DFT results

When In7BP6As2 [Pm] is calculated with MACE-MPA-0+D3(BJ) (machine-learned potential), the isotropic shear modulus μ (Hill approximation) is 25.89 GPa and the E_VRH is 69.26 GPa.

In the lab, AlN (P63mc) shows a shear modulus of 130 GPa (polycrystal, ultrasonic), a Young's modulus of 320 GPa (ceramic), a C11 of 410.5 GPa (single crystal, ultrasonic pulse-echo), a C12 of 149 GPa and a C13 of 100 GPa. When wurtzite AlN [P63mc] is calculated with DFT-PBEsol, the isotropic shear modulus μ (Hill approximation) is 119.0 GPa, the E_VRH is 298.2 GPa, the C11 is 378.6 GPa, the C12 is 136.4 GPa and the C13 is 106.6 GPa.

We ran MACE-MPA-0 (machine-learned potential) on PdTiSi2 [Pmn21] and found that its isotropic shear modulus μ (Hill approximation) is 42.88 GPa, its E_VRH is 114.8 GPa, its Voigt-Reuss-Hill Poisson ratio ν_VRH is 0.338, its polycrystalline longitudinal elastic wave velocity v_l is 5.563 km s⁻¹, its transverse elastic wave velocity in the polycrystal is 2.751 km s⁻¹ and its Debye temperature (elastic) is 369.4 K.

We ran PET-OMat-S (machine-learned potential) on rock-salt InN [Fm-3m] and found that its isotropic shear modulus μ (Hill approximation) is 90.39 GPa, its E_VRH is 225.9 GPa, its energy difference ΔE with respect to the wurtzite phase is 217.6 meV atom⁻¹, its Voigt-Reuss-Hill Poisson ratio ν_VRH is 0.249, its polycrystalline longitudinal elastic wave velocity v_l is 5.758 km s⁻¹ and its transverse elastic wave velocity in the polycrystal is 3.327 km s⁻¹.